Simulation summary

With DFT-PBE, we obtain for WPt (space group P4/mmm) (-4.5% uniaxial strain parallel to [110]) a calculated E_g of 0.0 eV. With LAK, we obtain for ordered Ge1.5Sn1.5N4 (space group R-3m) a calculated E_g of 1.2 eV. Calculations on a sheet of MoS2 (biaxial strain ε_∥ = +1.5%) with hybrid DFT (HSE06) yield a calculated E_g of 2.1 eV. With hybrid DFT (HSE06), we obtain for Mo5Se6Te4 (space group P3m1) (remark: doubtful: the step to a band edge, which was taken from another method's bands, may not hold here) a calculated E_g of 0.0 eV. Calculations on YFe2Si2 (space group I4/mmm) with DFT (r2SCAN) yield a calculated E_g of 0.0 eV. With HSE06@PBE, we obtain for MgZnO2 (space group P3m1) (+2% biaxial strain in the (0001) plane) a calculated E_g of 3.2 eV. In experiments on Mg0.5Zn0.5O (alloy), the band gap is 4.5 eV (film). Calculations on Zr2Ti2NbN5 (space group C2/m) (-3% isotropic strain within the (001) plane) with DFT-PBEsol yield a calculated E_g of 0.0 eV. Calculations on TaNb2N3 (space group R32) with DFT (r2SCAN) yield a calculated E_g of 0.0 eV. Calculations on K2TaNbO6 (space group P4mm) with GW (G0W0 from PBE) yield a calculated E_g of 3.0 eV. Experimentally, KTa0.5Nb0.5O3 (alloy) has a band gap of 3.6 eV. Calculations on ordered ZnS0.4Se0.4Te0.2 (space group I-4m2) (uniaxial strain ∥ [001]: +3%, transverse dimensions constant) with SCAN yield a calculated E_g of 1.4 eV. Calculations on zinc-blende ZnSe (space group F-43m) (+3% biaxial strain in the (111) plane, other dimensions held) with GW (G0W0 from PBE) yield a calculated E_g of 1.7 eV. In the lab, unstrained ZnSe (F-43m) shows a band gap of 2.58 eV (298 K). Calculations on cubic PbZrO3 (space group Pm-3m) with HSE06@PBE yield a calculated E_g of 3.5 eV. With DFT (LDA), we obtain for In2TeS (space group P4/mmm) a calculated E_g of 0.0 eV. With DFT (r2SCAN), we obtain for YGaAl6O12 (space group P1) a calculated E_g of 4.7 eV. Calculations on ordered LuIn0.5Ga0.5Se3 (space group P-6m2) (with the lattice vectors of Sc2InGaSe6) with hybrid DFT (HSE06) yield a calculated E_g of 0.3 eV. Calculations on SbB2N3 (space group Cmcm) (pressurized to 4 GPa) with rev-vdW-DF2 yield a calculated E_g of 0.2 eV. With HSE06@PBE, we obtain for wurtzite AlP (space group P63mc) a calculated E_g of 2.7 eV. Experimentally, AlP (sphalerite, F-43m) has a band gap of 2.5 eV (298 K). With DFT (r2SCAN), we obtain for Ba2InNbO6 (space group P4/mmm) (+2% isotropic strain within the (001) plane) a calculated E_g of 0.5 eV. Calculations on CsV2P2 (space group I4/mmm) with MS2 yield a calculated E_g of 0.0 eV. Calculations on C (space group Fd-3m) (under +3.6% shear between [110] and [001]) with PBEsol0 yield a calculated E_g of 5.8 eV. Measurements on unstrained C (diamond, Fd-3m) find a band gap of 5.5 eV. With DFT-PBE, we obtain for zinc-blende SiGe (space group F-43m) a calculated E_g of 0.6 eV. When Si0.5Ge0.5 (alloy, amorphous) is measured, the optical gap is 1.45 eV (film, hydrogenated a-Si,Ge:H, about 50 at.% Ge, glow discharge, Tauc plot). With DFT-PBEsol, we obtain for TaWN2 (space group P4/mmm) a calculated E_g of 0.0 eV. With hybrid DFT (HSE06), we obtain for beta-quartz SiO2 a calculated E_g of 7.3 eV. Measurements on SiO2 (amorphous, fused silica) find a band gap of 8.9 eV. Calculations on cuprite (Cu2O) with HSEsol yield a calculated E_g of 2.0 eV. In the lab, it shows a band gap of 2.2 eV (0 K). With PBE0@PBE, we obtain for LiF (space group Fm-3m) a calculated E_g of 12.3 eV. As measured, it has an optical gap of 12.6 eV (lowest exciton). With DFT (r2SCAN), we obtain for MnCoPdNi (space group Pmmm) (+1% isotropic strain within the (001) plane) a calculated E_g of 0.0 eV. With DFT (r2SCAN), we obtain for Ti5SnN6 (space group C2/m) (+1.5% isotropic strain within the (001) plane) a calculated E_g of 0.0 eV. Calculations on ordered Hf0.75Zr0.25O2 (space group P-42m) (+2% isotropic strain within the (001) plane) with DFT-PBEsol yield a calculated E_g of 3.9 eV. With HSE06@PBE, we obtain for SnBi4Te7 (space group P-3m1) (-1.5% isotropic strain within the (0001) plane) a calculated E_g of 0.7 eV. Calculations on VMnFe4 (space group P-6m2) (+3% biaxial strain in the (0001) plane, other dimensions held) with DFT-PBEsol (remark: doubtful) yield a calculated E_g of 0.0 eV. Calculations on PtCo2Pd5 (space group Pm) with DFT-PBEsol yield a calculated E_g of 0.0 eV. Calculations on cubic SrTiO3 (space group Pm-3m) (+1.5% uniaxial strain parallel to [111]) with DFT-PBE yield a calculated E_g of 1.8 eV. Measurements on unstrained SrTiO3 (Pm-3m) find a band gap of 3.2 eV (bulk).